How well do first-principles methods describe L12 TiRh3?

Melting point
- calculated, PBEsol: 2062 K
- experiment: 1750 °C, or 2023 K (Cu3Au type, incongruent, peritectic)
- experiment: 1800 °C, or 2073 K (L1_2, congruent)

Density
- calculated, PBEsol: 10.8 g/cm³
- calculated, r2SCAN: 10.62 g/cm³
- calculated, PBE: 10.39 g/cm³
- experiment: 10.51 g/cm³

Volume
- calculated, r²SCAN+SOC: 13.95 Å³/atom
- calculated, revPBE+D3: 13.57 Å³/atom
- calculated, LAK: 14.62 Å³/atom
- calculated, PET-OMAD-S (machine-learned potential): 13.69 Å³/atom
- calculated, HSE06: 13.74 Å³/atom
- calculated, BLYP: 14.92 Å³/atom
- calculated, PBE0: 13.75 Å³/atom
- calculated, PBE: 14.25 Å³/atom
- calculated, optB88-vdW: 14.2 Å³/atom
- calculated, LDA: 13.43 Å³/atom
- calculated, r²SCAN+rVV10: 13.81 Å³/atom
- calculated, PBEsol: 13.71 Å³/atom
- calculated, r2SCAN: 13.94 Å³/atom
- calculated, RPBE: 14.53 Å³/atom
- experiment: 13.96 Å³/atom (diffraction)